Calculated properties

At the DFT (PBE) level, tetragonal SnHgSeTe in P4/mmm, no. 123 (remark: doubtful: it includes the strain energy of another functional's geometry) shows an energy of formation of -0.20 eV per atom. According to PET-OMAD-S (machine-learned potential), Au2CuInSb in P3m1 (remark: without LO-TO splitting) has a top optical phonon of 165 cm⁻¹. At the DFT (PBEsol) level, FeRhPtAl in Pmmm (at 3 GPa) shows a net moment of 0.94 μB per atom. According to DFT (PBEsol), a sheet of MoSeTe has a calculated smallest direct gap of 1.286 eV. According to PET-OMat-S (machine-learned potential), PdCoNi6 in P4/mmm has a bulk modulus of 195 GPa. At the DFT (PBE) level, SiGe3O8 in Immm (-2% biaxial strain in the (001) plane) shows a lattice constant a of 5.596 Å, a lattice constant b of 6.119 Å, a lattice constant c of 6.304 Å, a density of 5.754 g/cm³, a mean distance to the nearest neighbour of 1.819 Å and a shortest distance from O to its first shell of neighbours of 1.786 Å. According to PW91, Ag2InGaS4 in Ama2 has a volume of 24.3 Å³ per atom. According to r2SCAN meta-GGA, orthorhombic PtNa2O2 in Immm, no. 71 (+1.5% axial strain along [001] at fixed cross-section) has a lowest optical phonon at the zone centre (negative if imaginary) of 130.4 cm⁻¹, a mean electronic relative permittivity of 4.126 and a long-wavelength refractive index (mean over directions) of 2.031. According to DFT (PBEsol), tetragonal RhLaGe3 in I4mm, no. 107 has a lattice constant a of 4.402 Å, a lattice constant c of 10.03 Å, a density of 7.853 g/cm³ and a mean distance to the nearest neighbour of 2.571 Å. As measured, RhLaGe3 (I4mm) has a = 4.423 Å (single crystal, 300 K, single-crystal X-ray diffraction). According to DFT (PBEsol), rhombohedral Al2ScYP4 in R-3m, no. 166 has an energy of formation of -0.91 eV per atom. At the DFT-LDA level, ZrTa2Mo in P2/m (at 10 GPa) shows a volume of 16.7 Å³ per atom. At the PBE+D3 level, monoclinic Zn3Mg4O7 in C2/m, no. 12 (C2/m-ordered, unlike-pair fraction 43%) (remark: doubtful: it includes the strain energy of another functional's geometry) shows an energy relative to the Cm order of 1.544 meV/atom. At the DFT (PBE) level, TaMo2 in P-3m1 (remark: doubtful: it includes the strain energy of another functional's geometry) shows an energy of formation of -0.10 eV per atom. At the DFT (PBEsol) level, rhombohedral TiZrPb2O6 in R3m, no. 160 (-3% [0001] uniaxial strain) shows a hole mass (harmonic mean over directions) of 0.556 m_e, an energy relative to the unstrained cell of 6.697 meV/atom and a uniaxial stress, positive in tension of -5.147 GPa. At the DFT (PBE) level, monoclinic In3GaN4 in Cm, no. 8 shows a calculated band gap of 0.00 eV. At the PBE+D3(BJ) level, rhombohedral AlIn3O6 in R3, no. 146 ((0001)-plane biaxial strain: -3.6%) shows a volume of 11.5 Å³ per atom. According to LAK, moschelite (HgI) in I4/mmm, no. 139 (+1.5% [100] uniaxial strain) has a calculated smallest direct gap of 2.240 eV. According to PET-OMAD-S (machine-learned potential), 2H-SiC (input structure: wurtzite (B4)) has an energy relative to the P3m1 structure of 4.63 meV/atom. According to GFN1-xTB (tight binding), trigonal SiGe in P3m1, no. 156 has a calculated smallest direct gap of 1.178 eV. According to DFT (PBE), A15 GaNb3 has an energy of formation of -0.19 eV per atom. According to PET-OMat-S (machine-learned potential), rhombohedral ZrHf3C4 in R-3m, no. 166 (-1.5% [0001] uniaxial strain) has an energy relative to the unstrained cell of 3.260 meV/atom and a uniaxial stress, positive in tension of -5.545 GPa. According to DFT (PBE), tetragonal Al2AgCo in P4/mmm, no. 123 (in the ferromagnetic phase) has a calculated band gap of 0.00 eV. At the rev-vdW-DF2 level, rhombohedral Ga2AsBr in R3m, no. 160 shows a volume of 28.3 Å³ per atom. According to DFT (PBEsol), trigonal Na2PO8Cl in P3, no. 143 has an energy of formation of -1.05 eV per atom. At the DFT-LDA level, high quartz (SiO2) shows an energy relative to the C2221 structure of -4.98 meV/atom. At the DFT (PBEsol) level, PbB2CGe in Ima2 (at 6 GPa) shows a longest distance from Ge to its first shell of neighbours of 2.172 Å and a change in volume of -7.659 %. At the CHGNet 0.3.0 (machine-learned potential) level, orthorhombic CrNiO4 in Cmcm, no. 63 (+1% axial strain along [100] at fixed cross-section) shows an energy relative to the unstrained cell of 0.430 meV/atom and a uniaxial stress, positive in tension of 1.147 GPa. At the DFT-LDA level, tetragonal TaCrN2 in P4/mmm, no. 123 (in the ferromagnetic phase) shows a volume of 9.5 Å³ per atom. According to DFT (PBEsol), orthorhombic Al3GaAu2 in Pmmm, no. 47 (at 6 GPa) (remark: doubtful: it relaxed to a cell whose proportions differ from the given one's by over 8%) has a density of states within about 0.2 eV of the Fermi level of 0.323 states/eV per atom. According to r2SCAN meta-GGA, trigonal Zn3MgO4 in P3m1, no. 156 has a volume of 11.9 Å³ per atom. At the PW91 level, a 2D form of TiHfS2Se2 (uniaxial strain ε_xx = +1.5%, x ∥ shortest lattice vector) shows an electron affinity of 5.44 eV. According to DFT (PBEsol), monoclinic Ge3Si3N8 in Pm, no. 6 ((100)-plane biaxial strain: -1%) has a lattice constant a of 7.843 Å, a lattice constant b of 2.963 Å, a lattice constant c of 7.766 Å, a density of 4.370 g/cm³, a mean distance to the nearest neighbour of 1.756 Å and a shortest distance from N to its first shell of neighbours of 1.724 Å.